{"compound": "As1 Si1 Sr1 Zn2", "space_group": "I4mm, tetragonal", "method": "HSE", "remark": "without LO-TO splitting", "highest zone-center phonon frequency [cm-1]": 277}
{"compound": "MgZn8", "space_group": "I4/mmm", "method": "PET-OMat-S (machine-learned potential)", "volume [Å³/atom]": 15.7}
{"compound": "Pb2 S1 Se2 Sn2 Te1", "space_group": "Cm, monoclinic", "method": "HSE", "volume [Å³/atom]": 29.2}
{"compound": "Au1 Cl3 Cs4", "space_group": "Pm-3m, cubic", "method": "N12-SX", "calculated band gap [eV]": 3.68}
{"compound": "LaLuY2O6", "space_group": "Pm", "system": "+0.5% uniaxial strain along [100]", "method": "GGA-PBEsol", "lowest optical phonon at the zone centre (negative if imaginary) [cm⁻¹]": 80.66, "mean electronic relative permittivity": 4.645, "long-wavelength refractive index (mean over directions)": 2.155}
{"compound": "BaLa2Hg3", "space_group": "P4/mmm", "method": "r²SCAN", "volume [Å³/atom]": 31.6}
{"compound": "C1 Hf1 N1 Nb1", "space_group": "R3m, rhombohedral", "method": "PET-OMat-S (machine-learned potential)", "remark": "without LO-TO splitting", "highest zone-center phonon frequency [cm-1]": 623}
{"compound": "FrKBr2", "space_group": "R-3m", "method": "GGA-PBEsol", "mean electronic relative permittivity": 2.737, "long-wavelength refractive index (mean over directions)": 1.654, "birefringence (extraordinary less ordinary index)": 0.013}
{"compound": "Cu2 Hg1 S1 Se3 Ti1", "space_group": "Cm, monoclinic", "method": "r²SCAN", "volume [Å³/atom]": 22.5}
{"compound": "tetragonal YNbO₄", "space_group": "I4₁/a, tetragonal", "method": "r²SCAN", "static dielectric constant": 18.6}
{"compound": "Ag1 Mg1 Zn2", "space_group": "I4/mmm, tetragonal", "method": "WC", "density of states within about 0.2 eV of the Fermi level [states/eV per atom]": 0.263, "mean Fermi velocity [10⁵ m/s]": 10.32}
{"compound": "Hg1 Mg1 Se3 Zn1", "space_group": "P3m1, trigonal", "method": "GGA-PBEsol", "formation energy [eV/atom]": -0.67}
{"compound": "Heusler HfPd2Sn", "space_group": "Fm-3m", "method": "HSE", "remark": "without LO-TO splitting", "highest zone-center phonon frequency [cm-1]": 145}
{"compound": "Ba2 I2 O2 Zn1", "space_group": "C2/m, monoclinic", "method": "PBEsol+D3(BJ)", "volume [Å³/atom]": 25.5}
{"compound": "Al1 Cd1 Ga1 Na2 Te8 Zn3", "space_group": "P1, triclinic", "method": "MACE-MPA-0 (machine-learned potential)", "remark": "without LO-TO splitting", "highest zone-center phonon frequency [cm-1]": 296}
{"compound": "Cs2 Pb1 S3 Se1 Th1", "space_group": "Pm, monoclinic", "method": "GGA-PBEsol", "static dielectric constant": 17.9}
{"compound": "As1 Ga4 N1 P2", "space_group": "I-42m, tetragonal", "method": "GFN1-xTB (tight binding)", "volume [Å³/atom]": 20.0}
{"compound": "Cu3 Zn1", "space_group": "P-6m2, hexagonal", "method": "rSCAN", "formation energy [eV/atom]": -0.02, "lab value": "Cu3 Zn1 (phase not stated): formation enthalpy -30.1 kJ/mol (298 K)"}
{"compound": "Heusler NbCo₂Al", "space_group": "Fm-3m, cubic", "system": "(001)-plane biaxial strain: +1.6%", "method": "r2SCAN+SOC", "net magnetic moment [μB/atom]": 0.50, "lab value": "unstrained NbCo2Al (Fm-3m): saturation moment per atom 0.338 μB (at 4.2 or 5 K)"}
{"compound": "Mg3 O8 V2", "space_group": "R-3m, rhombohedral", "method": "HSE06+BSE", "binding energy of the lowest direct exciton [eV]": 2.057, "energy of the lowest bright exciton [eV]": 3.070, "refractive index at 589 nm with excitons": 2.004}
{"compound": "trigonal LiNbO₃", "system": "(11-20)-plane biaxial strain: +1%, cell clamped out of plane", "method": "GGA-PBEsol", "remark": "without LO-TO splitting", "highest zone-center phonon frequency [cm-1]": 869, "lab value": "unstrained LiNbO3 (R-3): highest zone-centre phonon 738 cm⁻¹ (powder, Raman scattering)"}
{"compound": "As4 Be1 Mg1 Sn2", "space_group": "I-4, tetragonal", "method": "PET-OMAD-S (machine-learned potential)", "remark": "without LO-TO splitting", "highest zone-center phonon frequency [cm-1]": 494}
{"compound": "Al5 As5 Ga1 Sb1", "space_group": "P3m1, trigonal", "method": "SevenNet-l3i5 (machine-learned potential)", "elastic constant C44 [GPa]": 24.74, "Poisson's ratio (Hill average)": 0.294, "Vickers hardness (empirical estimate) [GPa]": 4.274, "longitudinal speed of sound in a polycrystal [km/s]": 4.976, "transverse speed of sound in a polycrystal [km/s]": 2.686, "elastic Debye temperature [K]": 306.4}
{"compound": "Ag1 F5 Ga1 Rb1", "space_group": "Pmmm, orthorhombic", "system": "at the lattice parameters of RbKGaF₅", "method": "r2SCAN+D4", "calculated smallest direct gap [eV]": 3.679}
{"compound": "SrPbP", "space_group": "P4/nmm", "method": "GGA-PBEsol", "remark": "without LO-TO splitting", "highest zone-center phonon frequency [cm-1]": 318}
{"compound": "Al2 Ga1 N2 P1", "space_group": "P2₁, monoclinic", "method": "HSE", "calculated band gap [eV]": 3.72}
{"compound": "Cd1 O6 Zn5", "space_group": "Pmm2, orthorhombic", "method": "r²SCAN", "remark": "without LO-TO splitting", "highest zone-center phonon frequency [cm-1]": 551}
{"compound": "TaPtNi2", "space_group": "I4/mmm", "method": "GGA-PBEsol", "elastic Debye temperature [K]": 372.2}
{"compound": "Cr1 Ir3 Mn3 V1", "space_group": "P-6m2, hexagonal", "system": "uniaxial strain ∥ [11-20]: +1%", "method": "r²SCAN", "volume [Å³/atom]": 12.5}
{"compound": "Bi1 I1 O2 Sn1", "space_group": "I4mm, tetragonal", "method": "TM", "remark": "doubtful: it includes the strain energy of another functional's geometry", "formation energy [eV/atom]": -1.28}
{"compound": "Ge1 La1 Zn1", "space_group": "P4/nmm, tetragonal", "method": "PET-OMAD-S (machine-learned potential)", "elastic constant C44 [GPa]": 24.65, "Poisson's ratio (Hill average)": 0.293, "longitudinal speed of sound in a polycrystal [km/s]": 3.899, "transverse speed of sound in a polycrystal [km/s]": 2.111, "elastic Debye temperature [K]": 247.8}
{"compound": "Br6 Li2 P1 Tl1", "space_group": "R-3, rhombohedral", "method": "HSE", "density [g/cm³]": 3.962, "mean distance to the nearest neighbour [Å]": 2.673, "lattice constant a [Å]": 6.694, "lattice constant c [Å]": 23.61, "mean distance from the P site to its 6 nearest neighbours [Å]": 2.568}